Computed values

Within RPBE, the (11-20) facet of L11 NiCu (d_slab = 7.4 Å) (remark: doubtful) is found to have a spin polarisation near the Fermi level of -53.69 % and a maximum local spin moment of 0.557 Bohr magnetons.
A Rb-on-Ba substitution in double perovskite Ba2MnMoO6 (25% Rb substitution) was studied in r²SCAN (remark: doubtful: the average over energy may be far from the value at the Fermi level itself, and can even change the other way), where its spin polarisation near the Fermi level equals 84.53 %.
Within PBEsol, the (100) facet of ordered FeSe0.5Te0.5 (space group Pmmn) (d_slab = 5.8 Å) (remark: doubtful) is found to have a spin polarisation near the Fermi level of -44.72 %.
Within PBE, a Mn-on-Fe substitution (next to 2 Co, 4 Fe and 6 Ni) in Co1 Fe2 Ni2 (space group Cm) (25% Mn substitution) is found to have a spin polarisation near the Fermi level of -40.05 %, a net spin magnetic moment per cell of 16.74 Bohr magnetons and a maximum local spin moment of 2.945 Bohr magnetons.
Zr substituting for Nb in NbCo2Ni (space group P4/mmm) (25% Zr) was studied in LDA (remark: doubtful: the average over energy may be far from the value at the Fermi level itself, and can even change the other way), where its spin polarisation near the Fermi level equals -27.18 %.
The (111) facet of L12 AlFe3 (space group Pm-3m) (d_slab = 6.2 Å) was studied in PBEsol (remark: doubtful), where its spin polarisation near the Fermi level equals -25.64 %.
A thin film exposing the (110) face of Fe1 Ni1 (thickness ~10 Å, Al replacing the outermost Fe atoms) was studied in WC (remark: doubtful), where its spin polarisation near the Fermi level equals -28.75 %.
Within PBEsol, a neutral Co-on-Zr antisite defect in Co2 Zr1 (space group Fd-3m) (24 atoms/cell) is found to have a spin polarisation near the Fermi level of -29.21 % and a maximum local spin moment of 1.160 Bohr magnetons.
Within PBE, the (11-20) facet of Co1 Cu1 (space group P-6m2) (d_slab = 6.1 Å) (remark: doubtful) is found to have a spin polarisation near the Fermi level of -70.99 %.
The (110) facet of Ag1 Al2 Co1 (space group P4/mmm) (d_slab = 4.0 Å) was studied in LDA (remark: doubtful), where its spin polarisation near the Fermi level equals -6.04 % and its maximum local spin moment equals 0.134 Bohr magnetons.
Co5 Ir5 Ru2 (space group P3m1) was studied in PBEsol, where its spin polarisation near the Fermi level equals -1.60 % and its maximum local spin moment equals 1.604 Bohr magnetons.
Within PBEsol, a Zn-on-Co substitution in Al1 Co1 Cu1 (space group F-43m) (substitution level 1/8) (remark: doubtful) is found to have a spin polarisation near the Fermi level of -29.57 %, a net spin magnetic moment per cell of 2.984 Bohr magnetons and a maximum local spin moment of 0.508 Bohr magnetons.
Within LDA, the (110) facet of L10 FePt (d_slab = 9.5 Å) (remark: doubtful) is found to have a spin polarisation near the Fermi level of -45.99 %.
Co substituting for Fe in Heusler TiFe2Sn (space group Fm-3m) (25% Co) was studied in WC (remark: doubtful: the average over energy may be far from the value at the Fermi level itself, and can even change the other way), where its spin polarisation near the Fermi level equals 12.57 %.
The (11-20) facet of Ni1 Pd1 (space group P-6m2) (d_slab = 6.8 Å) was studied in PBE, where its spin polarisation near the Fermi level equals -76.81 % and its maximum local spin moment equals 0.921 Bohr magnetons.
Within r²SCAN, a Cu-on-Ni substitution in Mn1 Ni1 P1 (space group P-62m) (16.7% Cu substitution) (remark: doubtful: the average over energy may be far from the value at the Fermi level itself, and can even change the other way) is found to have a spin polarisation near the Fermi level of -25.06 %.
Within PBE, ordered CeAlGe0.5Si0.5 (space group Imm2) is found to have a spin polarisation near the Fermi level of 78.42 % and a maximum local spin moment of 0.789 Bohr magnetons.
The (11-20) facet of L11 PtCo (d_slab = 4.1 Å) was studied in PBE, where its spin polarisation near the Fermi level equals -71.83 % and its maximum local spin moment equals 2.044 Bohr magnetons.
Within PBE, the (110) facet of Co1 Fe2 Pd1 (space group P4/mmm) (d_slab = 3.8 Å) (remark: doubtful) is found to have a spin polarisation near the Fermi level of -62.16 %.
The (010) surface of MnFeCo2 (space group Immm) (6.1 Å film) was studied in PBE, where its spin polarisation near the Fermi level equals -53.67 % and its maximum local spin moment equals 3.352 Bohr magnetons.
A P-on-B substitution (10-fold site) in B3 Fe2 Ni2 (space group C2/c) (16.7% P substitution) was studied in LDA, where its spin polarisation near the Fermi level equals -17.79 %, its net spin magnetic moment per cell equals 3.085 Bohr magnetons and its maximum local spin moment equals 1.550 Bohr magnetons.
Within LDA, a thin film exposing the (110) face of Cu (thickness ~9 Å, Ni replacing the outermost Cu atoms) is found to have a spin polarisation near the Fermi level of -40.31 % and a maximum local spin moment of 0.265 Bohr magnetons.
Within LDA, the (010) facet of Mn1 Pd4 Zn1 (space group P2_1/m) (d_slab = 8.3 Å) (remark: not the ground state; doubtful) is found to have a spin polarisation near the Fermi level of -3.12 %.
Within PBE, a neutral missing vanadium atom (site 1 of 2) in C2 Si1 V1 (space group P3m1) (32 atoms/cell) is found to have a spin polarisation near the Fermi level of 11.59 %, a net spin magnetic moment per cell of 0.807 Bohr magnetons and a maximum local spin moment of 0.163 Bohr magnetons.
Within PBE, the (010) facet of Co1 Ni1 Pt1 (space group Imm2) (d_slab = 3.6 Å) is found to have a spin polarisation near the Fermi level of -76.92 % and a maximum local spin moment of 2.063 Bohr magnetons.
A Cu-on-Ni substitution in C1b NiMnSb (12.5% Cu substitution) was studied in PBEsol (remark: doubtful: the average over energy may be far from the value at the Fermi level itself, and can even change the other way), where its spin polarisation near the Fermi level equals 56.17 %.
Within optB86b-vdW, Cr2 N5 Ti3 (space group C2/m) is found to have a spin polarisation near the Fermi level of -6.97 % and a maximum local spin moment of 2.029 Bohr magnetons.
Within PBE, face-centered cubic Ni is found to have a spin polarisation near the Fermi level of -68.30 % and a maximum local spin moment of 0.648 Bohr magnetons. As measured, Ni (Fm-3m) has an ordered moment of 0.62 μB (for Ni, neutron scattering).
The (110) facet of B2 FeRh (d_slab = 8.5 Å) was studied in PBE, where its spin polarisation near the Fermi level equals -65.30 % and its maximum local spin moment equals 3.275 Bohr magnetons.
Ba2Mn3As2O2 (space group I-4m2) was studied in r²SCAN (remark: doubtful: the average over energy may be far from the value at the Fermi level itself, and can even change the other way), where its spin polarisation near the Fermi level equals -24.56 %.
Within vdW-DF2, a vanadium-on-Ta substitution in Mo1 Se3 Ta1 Te1 (space group P3m1) (substitution level 1/4) is found to have a spin polarisation near the Fermi level of -8.69 %, a net spin magnetic moment per cell of 2.118 Bohr magnetons and a maximum local spin moment of 1.379 Bohr magnetons.
Within PBEsol, the (10-10) facet of Co3 Fe3 Ni1 Pd2 (space group P31m) (d_slab = 3.8 Å) is found to have a spin polarisation near the Fermi level of -72.53 %.